Stillinger-Weber (force field) predicts that ordered Cd₀.₅Hg₀.₂₅Zn₀.₂₅Se₀.₇₅S₀.₂₅ (space group Pmm2) has a cell volume per atom of 25.7 Å3/atom. r²SCAN gives MgYIr₂Ga₂ (space group P-3m1) (-1% equibiaxial strain in (0001)) a cell volume per atom of 17.4 Å3/atom. LDA gives chalcopyrite copper indium diselenide (space group I-42d) a cell volume per atom of 23.2 Å3/atom. Measurements on it find a volume of 24.26 Å³/atom (diffraction). SevenNet-l3i5 (machine-learned potential) gives HfTaNbC₃ (space group I4mm) a cell volume per atom of 11.8 Å3/atom.